AlInN<sub>2</sub> in P-4m2, uniaxially strained by +2% along [100]
functional: r²SCANh
theoretical band gap: 2.1 eV
experiment: Al0.5In0.5N (alloy, wurtzite, P63mc): optical gap = 2.56 eV (film, sputtered on sapphire, degenerate n-type 10^20-10^21 cm-3, Burstein-Moss shifted)

BaRhO6I in P312
functional: DD-RSH-CAM
theoretical band gap: 4.9 eV

Ti<sub>4</sub>TaCo<sub>3</sub> in P4/mmm
functional: BLYP
theoretical band gap: 0.0 eV

SeS2 in C2, +1% uniaxial strain along [010]
functional: HSE06+D3(BJ)
theoretical band gap: 2.4 eV

monoclinic beta-MoO<sub>3</sub>
functional: BEEF-vdW
theoretical band gap: 1.9 eV
experiment: MoO3 (Pnma): band gap = 2.8 eV (powder, diffuse reflectance)

In<sub>5</sub>Ga<sub>3</sub>Sb<sub>8</sub> in R3m
functional: GGA-PBEsol
theoretical band gap: 0.0 eV

BeHg<sub>4</sub>SSe<sub>4</sub> in R3m
functional: MN15
theoretical band gap: 1.4 eV

ZrWN in P31m, on the lattice of TiWN
functional: GGA-PBEsol
theoretical band gap: 0.0 eV

BaSr<sub>4</sub>O<sub>5</sub> in C2/m
functional: r²SCAN0
theoretical band gap: 5.4 eV

Cu<sub>3</sub>Sn<sub>2</sub>Pb in R32, keeping the Ir<sub>3</sub>Sn<sub>2</sub>Pb lattice
functional: HSE12
theoretical band gap: 0.0 eV

KLiZn<sub>3</sub>O<sub>4</sub> in Cm
functional: HSE
theoretical band gap: 3.3 eV

TaNbBi<sub>2</sub> in Pmm2
functional: N12
theoretical band gap: 0.0 eV